Computed values

Compound & Space group & Case & Theory & Remark & Result & experimental value \\
\hline
FeSi-type rhenium monosilicide & - & - & MS2 & - & formation enthalpy -0.17 eV per atom & formation enthalpy -10.2 kcal/mol (cubic) \\
hexagonal InGaO$_3$ & - & - & optB88-vdW & - & theoretical smallest direct gap 1.63 eV & InGaO3 (β-Ga2O3 type, C2/m): band gap 3.3 eV (approximate) \\
defect stannite HgIn$_2$Te$_4$ & - & - & r2SCAN+rVV10 & - & E$_{coh}$ 2.67 eV per atom & - \\
CdCl2-type nickel(II) chloride & - & - & r2SCAN+rVV10 & - & E$_{coh}$ 3.64 eV per atom & cohesive energy 3.37 eV per atom (heats of formation) \\
ferroelectric lithium niobate & - & - & optB86b-vdW & - & bulk modulus B$_0$ 115 GPa & bulk modulus 117.38 GPa (trigonal, single crystal, 298 K, Hill average of single-crystal constants, adiabatic, ultrasonic pulse) \\
KOs$_2$O$_6$ & Fd$\bar{3}$m & - & AM05 & - & Os spin moment 0.00 μB & - \\
zircon-type LuVO4 & I41/amd & on the r2SCAN structure & r2SCANh & - & theoretical energy band gap 4.19 eV & band gap 3.87 eV (luminescence excitation spectra) \\
strontium bismuth niobate & Cmc2$_1$ & - & MS2 & - & atomic volume 13.8 Å^3/atom & volume 13.53 Å³/atom (diffraction) \\
B2 cesium iodide & - & - & revPBE & - & theoretical energy band gap 3.66 eV & band gap 6.4 eV \\
C14 Laves phase TaFe$_2$ & - & - & DFT (r2SCAN) & - & formation enthalpy -0.09 eV per atom & formation enthalpy -57.8 kJ/mol \\
MgB4 & Pnma & - & BEEF-vdW & - & atomic volume 9.0 Å^3/atom & volume 9.04 Å³/atom (diffraction) \\
CsPbI$_2$Br & Pnma & - & DFT-PBEsol & - & a 8.928 angstrom; lattice parameter b 11.546 angstrom; c-axis lattice parameter 8.513 angstrom & - \\
alpha-cadmium arsenide & I4$_1$/acd & - & PBE+D3 & - & formation enthalpy -0.03 eV per atom & formation enthalpy -41.84 kJ/mol, or -0.08673 eV/atom (tetragonal, 298 K) \\
yttrium aluminum garnet (YAG) & - & - & r2SCAN+D4 & - & NAC-corrected ω$_{max}$ at Γ 874 1/cm & - \\
Cr & Im-3m & - & LAK & - & theoretical energy band gap 0.26 eV & band gap 0 eV (a metal, no gap) \\
chromite (FeCr$_2$O$_4$) & - & - & vdW-DF2 & - & atomic volume 11.2 Å^3/atom & volume 10.50 Å³/atom (diffraction) \\
delta-yttrium dihydride & Fm$\bar{3}$m & - & DFT-PBEsol & - & a 5.153 angstrom & a = 5.2 Å (fcc (beta phase, fluorite type), 300 K, quoted from earlier experiments) \\
LuFe$_2$O$_4$ & R$\bar{3}$m & - & revPBE+D3 & D3 may have made this false & atomic volume 12.2 Å^3/atom & volume 12.34 Å³/atom (diffraction) \\
wurtzite-derived Zn$_2$PN$_3$ & - & on the r2SCAN structure & LC-ωPBE & - & theoretical energy band gap 9.70 eV & band gap 3.7 eV (powder, diffuse reflectance) \\
LaPt & Cmcm & - & PET-MAD (a learned potential that was trained on r2SCAN), at its own relaxed structure and not DFT's & - & formation enthalpy -1.28 eV per atom & formation enthalpy -199 kJ/mol (298 K, high temperature calorimetry) \\
ilmenite cobalt(II) titanate & - & on the r2SCAN+U structure & r2SCAN+U with independent particles and r2SCAN+U's gap, at long wavelengths & - & refractive index n 2.38; optical birefringence 0.148 & - \\
lead(II) oxide & P4/nmm & - & r2SCANh & - & theoretical energy band gap 2.40 eV & band gap 1.9 eV (tetragonal alpha-PbO, optical measurement) \\
NaCl-type uranium nitride & - & - & DFT (LDA) & - & atomic volume 13.7 Å^3/atom & volume 14.56 Å³/atom (diffraction) \\
CsIO3 & R3m & - & r2SCAN+rVV10 & - & atomic volume 19.7 Å^3/atom & volume 20.37 Å³/atom (296 K, diffraction) \\
europium oxysulfate & C2/c & - & HSE06+D3 & - & formation enthalpy -2.58 eV per atom & - \\
strontium peroxide & I4/mmm & - & revPBE & - & formation enthalpy -1.71 eV per atom & formation enthalpy -640 kJ/mol (298 K) \\
scheelite-type europium(II) tungstate & - & - & B3LYP & - & theoretical energy band gap 2.26 eV & - \\
hcp Re & P63/mmc & - & revTPSS & - & atomic volume 14.5 Å^3/atom & volume 14.71 Å³/atom (diffraction) \\
geikielite (magnesium titanate) & - & on the r2SCAN structure & hybrid DFT (HSE06) & - & theoretical smallest direct gap 5.33 eV & band gap 3.7 eV (geikielite) \\
strontiofluorite (strontium fluoride) & - & on the r2SCAN structure & PBE0 & - & theoretical smallest direct gap 9.89 eV & - \\
orthoferrite SmFeO$_3$ & Pnma & on the r2SCAN+U structure & r2SCAN with its own U and V & 4f moments left out & Fe spin moment 4.01 μB & ordered moment 3.692 μB (single crystal, for Fe, single-crystal neutron diffraction at 300 K) \\
TaPt3 & P21/m & - & DFT (LDA) & - & atomic volume 15.1 Å^3/atom & volume 15.35 Å³/atom (diffraction) \\